DFT results

PbGeO3 (space group R32) by DFT (PBE) => lattice constant a 5.756 Å, lattice constant c 14.09 Å, density 8.081 g/cm³, mean distance to the nearest neighbour 2.061 Å; vs experiment: PbGeO3 (phase not stated): density = 6.54 g/cm³ (single crystal)
CoAg (space group R-3m), at 12 GPa by DFT (PBE) => lattice constant a 2.655 Å, lattice constant c 13.24 Å, density 10.28 g/cm³, mean distance to the nearest neighbour 2.655 Å
AlNbHfC (space group P-3m1, #164) by DFT (r2SCAN) => lattice constant a 3.180 Å, lattice constant c 14.14 Å, density 8.327 g/cm³, mean distance to the nearest neighbour 2.384 Å
CuPt-ordered InGaSb2 (space group R3m), +0.75% biaxial strain in the (0001) plane by DFT (PBEsol) => lattice constant a 4.500 Å, lattice constant c 21.85 Å, density 5.564 g/cm³, mean distance to the nearest neighbour 2.701 Å, shortest distance from In to its first shell of neighbours 2.788 Å, longest distance from In to its first shell of neighbours 2.821 Å
Cr<sub>3</sub>Li<sub>2</sub>TeO<sub>8</sub> (space group R-3m, #166) by DFT (PBEsol) => lattice constant a 5.872 Å, lattice constant c 15.16 Å, density 4.683 g/cm³, mean distance to the nearest neighbour 1.991 Å
AlIn<sub>2</sub>As<sub>2</sub>Sb (space group P3m1, #156), at 3 GPa by DFT (r2SCAN) => lattice constant a 4.247 Å, lattice constant c 10.51 Å, density 5.345 g/cm³, mean distance to the nearest neighbour 2.579 Å, shortest distance from In to its first shell of neighbours 2.586 Å, longest distance from In to its first shell of neighbours 2.706 Å
AuSbSSe (space group R3m, #160), at 4 GPa by DFT (PBEsol) => lattice constant a 3.881 Å, density 7.066 g/cm³, mean distance to the nearest neighbour 2.380 Å, shortest distance from Se to its first shell of neighbours 2.362 Å, longest distance from Se to its first shell of neighbours 2.362 Å, change in volume -10.02 %
Ta<sub>3</sub>LaO<sub>9</sub> (space group C2/m, #12), uniaxial strain ∥ [001]: +1.6% by DFT (PBEsol) => lattice constant a 16.70 Å, lattice constant b 5.519 Å, lattice constant c 9.828 Å, density 7.481 g/cm³, mean distance to the nearest neighbour 2.002 Å, shortest distance from La to its first shell of neighbours 2.590 Å
wurtzite LiBr (space group P63mc), -4.5% uniaxial strain along [1-100] by DFT (PBEsol) => lattice constant a 4.025 Å, lattice constant c 6.677 Å, density 2.978 g/cm³, mean distance to the nearest neighbour 2.498 Å, shortest distance from Li to its first shell of neighbours 2.498 Å, longest distance from Li to its first shell of neighbours 2.516 Å; vs experiment: unstrained LiBr (Fm-3m): density = 3.47 g/cm³ (single crystal, 298 K)
rock-salt ScN (space group Fm-3m) by DFT (r2SCAN) => lattice constant a 4.510 Å, density 4.270 g/cm³, mean distance to the nearest neighbour 2.255 Å; vs experiment: a = 4.5 Å (diffraction), density = 4.2 g/cm³
ordered AlP<sub>0.8</sub>As<sub>0.2</sub> (space group I-4, #82), uniaxial strain ∥ [001]: +2.4% by DFT (r2SCAN) => lattice constant a 8.650 Å, lattice constant c 5.641 Å, density 2.626 g/cm³, mean distance to the nearest neighbour 2.384 Å, shortest distance from Al to its first shell of neighbours 2.376 Å, longest distance from Al to its first shell of neighbours 2.450 Å
SiO<sub>2</sub> (space group P2<sub>1</sub>2<sub>1</sub>2<sub>1</sub>, #19) by DFT (PBEsol) => lattice constant a 7.035 Å, lattice constant b 7.134 Å, lattice constant c 7.134 Å, density 2.229 g/cm³, mean distance to the nearest neighbour 1.620 Å, shortest distance from Si to another atom 1.620 Å; vs experiment: a = 7.09, b = 7.22, c = 7.3 Å (diffraction, on the paper's own axes), density = 2.239 g/cm³ (β-tridymite, 428 K)
PdCoSi (space group P-62m, #189), FM ordering by DFT (PBEsol) => lattice constant a 5.952 Å, lattice constant c 3.588 Å, density 8.755 g/cm³, mean distance to the nearest neighbour 2.327 Å
beta1-ZnNi by DFT (PBEsol) => lattice constant a 2.669 Å, lattice constant c 3.228 Å, density 8.960 g/cm³, mean distance to the nearest neighbour 2.483 Å, shortest distance from Ni to another atom 2.483 Å; vs experiment: a = 2.747, c = 3.178 Å (tetragonally distorted CsCl type)
Mo2Se3Te (space group Pmm2), -1.5% biaxial strain in the (010) plane by PBE+D3(BJ) => lattice constant a 3.283 Å, lattice constant b 13.14 Å, lattice constant c 5.676 Å, density 7.547 g/cm³, mean distance to the nearest neighbour 2.551 Å, shortest distance from Se to its first shell of neighbours 2.516 Å
MnZnSeTe (space group R-3m, #166), spin-unpolarized by DFT-LDA => lattice constant a 3.563 Å, lattice constant c 39.25 Å, density 7.547 g/cm³, mean distance to the nearest neighbour 2.534 Å
AlGaF6 (space group R-3), +0.75% biaxial strain in the (0001) plane by DFT (PBE) => lattice constant a 5.105 Å, lattice constant c 12.91 Å, density 3.602 g/cm³, mean distance to the nearest neighbour 1.840 Å, shortest distance from Al to its first shell of neighbours 1.828 Å, longest distance from Al to its first shell of neighbours 1.828 Å
WNbS<sub>2</sub>Se<sub>2</sub> (space group P-6m2, #187), +1% isotropic strain within the (0001) plane by PBE+D3(BJ) => lattice constant a 3.305 Å, lattice constant c 12.36 Å, density 7.089 g/cm³, mean distance to the nearest neighbour 2.506 Å, shortest distance from W to its first shell of neighbours 2.442 Å, longest distance from W to its first shell of neighbours 2.442 Å
K2GeF6 (space group P-3m1), +1% uniaxial strain along [0001] by DFT (PBEsol) => lattice constant a 5.620 Å, lattice constant c 4.689 Å, density 3.429 g/cm³, mean distance to the nearest neighbour 2.046 Å, shortest distance from F to its first shell of neighbours 1.820 Å, longest distance from F to its first shell of neighbours 1.820 Å; vs experiment: unstrained K2GeF6 (P-3m1): a = 5.62, c = 4.65 Å (Debye-Scherrer X-ray powder diffraction), density = 3.32 g/cm³
hcp Tb (space group P6<sub>3</sub>/mmc, #194) by DFT (PBEsol) => lattice constant a 3.469 Å, lattice constant c 5.576 Å, density 9.082 g/cm³, mean distance to the nearest neighbour 3.433 Å; vs experiment: a = 3.601, c = 5.694 Å (α, hcp), density = 8.27 g/cm³ (hexagonal, 293 K)
Ge<sub>2</sub>InGaTe<sub>5</sub> (space group P3m1, #156), +0.75% isotropic strain within the (0001) plane by rev-vdW-DF2 => lattice constant a 4.226 Å, lattice constant c 16.56 Å, density 6.272 g/cm³, mean distance to the nearest neighbour 2.896 Å, shortest distance from Ga to its first shell of neighbours 2.773 Å, longest distance from Ga to its first shell of neighbours 2.773 Å
LaTi2BiO6 (space group R32), +1.6% biaxial strain in the (0001) plane by DFT (r2SCAN) => lattice constant a 5.781 Å, lattice constant c 12.84 Å, density 7.234 g/cm³, mean distance to the nearest neighbour 2.107 Å, shortest distance from La to its first shell of neighbours 2.446 Å, longest distance from La to its first shell of neighbours 2.748 Å
Ti<sub>3</sub>NbO<sub>8</sub> (space group P2/m, #10), +2% isotropic strain within the (010) plane by DFT (r2SCAN) => lattice constant a 4.759 Å, lattice constant b 2.936 Å, lattice constant c 9.523 Å, density 4.550 g/cm³, mean distance to the nearest neighbour 1.978 Å, shortest distance from O to its first shell of neighbours 1.939 Å
Sn<sub>2</sub>Ag<sub>3</sub>Au<sub>3</sub> (space group Amm2, #38), -3.6% isotropic strain within the (001) plane by DFT (PBE) => lattice constant a 4.906 Å, lattice constant b 5.770 Å, lattice constant c 10.90 Å, density 12.40 g/cm³, mean distance to the nearest neighbour 2.877 Å, shortest distance from Au to its first shell of neighbours 2.876 Å
CuMnSb (space group I-4m2) by DFT (PBEsol) => lattice constant a 4.240 Å, lattice constant c 5.938 Å, density 7.472 g/cm³, mean distance to the nearest neighbour 2.588 Å, shortest distance from Cu to its first shell of neighbours 2.588 Å, longest distance from Cu to its first shell of neighbours 2.588 Å
ordered BaZr<sub>0.5</sub>Ti<sub>0.5</sub>O<sub>3</sub> (space group P4/mmm, #123), uniaxial strain ∥ [001]: +1.6% by DFT (PBE) => lattice constant a 5.801 Å, lattice constant c 4.221 Å, density 5.959 g/cm³, mean distance to the nearest neighbour 2.207 Å, shortest distance from Ba to its first shell of neighbours 2.901 Å, longest distance from Ba to its first shell of neighbours 2.944 Å
ZnNaP (space group P4/nmm, #129), uniaxial strain ∥ [001]: -3% by DFT (PBEsol) => lattice constant a 4.033 Å, lattice constant c 6.641 Å, density 3.670 g/cm³, mean distance to the nearest neighbour 2.599 Å, shortest distance from P to its first shell of neighbours 2.469 Å, longest distance from P to its first shell of neighbours 2.469 Å; vs experiment: unstrained ZnNaP (P4/nmm): a = 4.066 Å
Ag3Cu3Sn2 (space group Pm), +1.6% uniaxial strain along [001] by DFT (PBEsol) => lattice constant a 7.505 Å, lattice constant b 4.465 Å, lattice constant c 7.778 Å, density 9.632 g/cm³, mean distance to the nearest neighbour 2.740 Å, shortest distance from Sn to its first shell of neighbours 2.749 Å
Pd6GeSi2 (space group P-6), -3% biaxial strain in the (0001) plane by DFT (PBE) => lattice constant a 6.425 Å, lattice constant c 3.670 Å, density 9.710 g/cm³, mean distance to the nearest neighbour 2.469 Å, shortest distance from Pd to its first shell of neighbours 2.419 Å, longest distance from Pd to its first shell of neighbours 2.959 Å
thortveitite-type In2Ge2O7 (space group C2/m), +3.6% biaxial strain in the (010) plane by DFT (PBE) => lattice constant a 7.008 Å, lattice constant b 8.601 Å, lattice constant c 5.189 Å, density 5.295 g/cm³, mean distance to the nearest neighbour 1.849 Å, shortest distance from Ge to its first shell of neighbours 1.761 Å; vs experiment: In2Ge2O7 (C2/m): a = 6.647, b = 8.773, c = 4.918 Å (300 K, X-ray diffraction, on the paper's own axes)
Ni<sub>3</sub>Sb (space group P6<sub>3</sub>/mmc, #194) by DFT (PBEsol) => lattice constant a 5.222 Å, lattice constant c 4.212 Å, density 9.946 g/cm³, mean distance to the nearest neighbour 2.559 Å, shortest distance from Ni to its first shell of neighbours 2.541 Å, longest distance from Ni to its first shell of neighbours 2.680 Å
Al<sub>2</sub>Cu<sub>2</sub>Co (space group R3m, #160) by DFT (PBE) => lattice constant a 2.714 Å, lattice constant c 30.94 Å, density 6.059 g/cm³, mean distance to the nearest neighbour 2.510 Å, shortest distance from Co to its first shell of neighbours 2.438 Å, longest distance from Co to its first shell of neighbours 2.714 Å